Within HSE06 hybrid DFT, ordered Hf$_{0.5}$Zr$_{0.5}$O$_2$ in I4$_1$/a, No. 88 is found to have a calculated band-gap energy of 5.96 eV. Within M06-SX, rocksalt scandium monosulfide ([001] axis strained uniaxially by -2.25%) is found to have a calculated band-gap energy of 0.00 eV. When unstrained ScS (Fm-3m) is measured, the band gap is 0 eV (a metal, no gap). Within MN12-SX, ordered In$_{0.5}$Al$_{0.5}$As$_{0.25}$Sb$_{0.75}$ in R3m, No. 160 is found to have a calculated band-gap energy of 0.00 eV. In$_3$Ga$_2$AlSb$_6$ in C222, No. 21 was studied in r2SCANh, where its calculated band-gap energy equals 0.70 eV. SiO$_2$ (silica) in P2$_1$/c, No. 14 was studied in DD-r2SCANH, where its calculated band-gap energy equals 10.46 eV. When SiO2 (amorphous, fused silica) is measured, the band gap is 9.0 eV (298 K). La$_2$TeSeHF in Imm2, No. 44 was studied in r2SCAN meta-GGA, where its calculated band-gap energy equals 1.61 eV. CsK2Bi in Fm-3m (on the lattice of CsK2Sb) was studied in SCAN, where its calculated band-gap energy equals 1.01 eV. Within r2SCAN+D3(BJ)-ATM, RhPdZnGa in P4mm is found to have a calculated band-gap energy of 0.00 eV. La$_2$AuAg$_3$ in Pmm2, No. 25 (pressurized to 3 GPa) was studied in HSE06 hybrid DFT, where its calculated band-gap energy equals 0.00 eV. Within HSE06 hybrid DFT, Pd$_5$Ga in P$\bar{6}$2m, No. 189 is found to have a calculated band-gap energy of 0.00 eV. Within rVV10, orthorhombic copper germanate in Pmma, No. 51 (remark: not the ground state; doubtful: the gap is so narrow that the bands may be crossed or inverted) is found to have a calculated band-gap energy of 0.07 eV. In experiments on it, the band gap is 3.5 eV (orthorhombic chain germanate, optical absorption). Within rev-vdW-DF2, HfO2 in P42/nmc (+2.4% biaxial strain in the (100) plane, other dimensions held) is found to have a calculated band-gap energy of 4.56 eV. When HfO2 (phase not stated) is measured, the band gap is 6.0 eV (gate dielectric). Within HSE06 hybrid DFT, D019 Fe$_3$Sn in P6$_3$/mmc, No. 194 ([1$\bar{1}$00] axis strained uniaxially by +0.5%) is found to have a calculated band-gap energy of 0.00 eV. Pt$_2$NiRu$_5$ in I4/mmm, No. 139 (keeping the Co$_2$NiRu$_5$ lattice) was studied in DFT (PBEsol), where its calculated band-gap energy equals 0.00 eV. Within DD-RSH-CAM, CsLuScF$_7$ in Amm2, No. 38 is found to have a calculated band-gap energy of 12.63 eV. Within M06-SX, RbAsS2 in Cc (+2% biaxial strain in the (010) plane, other dimensions held) is found to have a calculated band-gap energy of 3.05 eV. Within EV93, ZrTaSn$_2$S$_4$Se$_4$ in C2/m, No. 12 is found to have a calculated band-gap energy of 0.00 eV. hexagonal zinc selenide ([1$\bar{1}$00] axis strained uniaxially by +3%) was studied in HSEsol, where its calculated band-gap energy equals 2.19 eV. In experiments on unstrained ZnSe (wurtzite, P63mc), the band gap is 2.8 eV (0 K, direct). ordered In$_{0.5}$Al$_{0.5}$TiSb$_2$ in R3m, No. 160 was studied in r2SCAN meta-GGA, where its calculated band-gap energy equals 0.00 eV. ordered Ba$_{0.5}$Sr$_{0.5}$Au$_2$AgZn$_2$ in C2/m, No. 12 was studied in DFT (PBEsol), where its calculated band-gap energy equals 0.00 eV. Within HSEsol+SOC, Ca3Zr2TiN6 in C2/m is found to have a calculated band-gap energy of 1.10 eV. KNa2P in R3m was studied in r2SCAN50, where its calculated band-gap energy equals 2.46 eV. Within M06-SX, Co$_3$PtN in Pm$\bar{3}$m, No. 221 is found to have a calculated band-gap energy of 0.00 eV. Within HISS, rocksalt gallium telluride (shear strain of +6.75% between the [001] and [110] directions) is found to have a calculated band-gap energy of 0.00 eV. Measurements on unstrained GaTe (C2/m) find a band gap of 1.66 eV (298 K). Within DSH+SOC, Rb$_2$KTlI$_4$ in P2/m, No. 10 is found to have a calculated band-gap energy of 5.24 eV. Within HISS, ordered Ti$_{1.5}$Hf$_{0.5}$In in P4/mmm, No. 123 is found to have a calculated band-gap energy of 0.00 eV. Within HSE06 hybrid DFT, LiNb$_3$O$_8$ (lithium triniobate) in Cm, No. 8 is found to have a calculated band-gap energy of 3.83 eV. Measurements on LiNb3O8 (P21/c) find a band gap of 3.76 eV (powder, diffuse reflectance). ordered TiMoGe$_{0.5}$Si$_{0.5}$ in P4mm, No. 99 was studied in LAK, where its calculated band-gap energy equals 0.00 eV. Within HSE06 hybrid DFT, GeSi3 in R-3m is found to have a calculated band-gap energy of 1.08 eV. Within r2SCAN+rVV10, MgZr$_2$Au$_3$ in P4/mmm, No. 123 (keeping the MgTi$_2$Au$_3$ lattice) is found to have a calculated band-gap energy of 0.00 eV. SrNb$_2$O$_6$ (strontium metaniobate) in C2/m, No. 12 was studied in HSE06 hybrid DFT, where its calculated band-gap energy equals 5.29 eV. Experimentally, SrNb2O6 (P21/c) has a band gap of 4.18 eV (powder, UV-vis diffuse reflectance absorption edge). Mg5ZnO6 in P-3m1 (at 5 GPa) was studied in MN15-L, where its calculated band-gap energy equals 4.54 eV.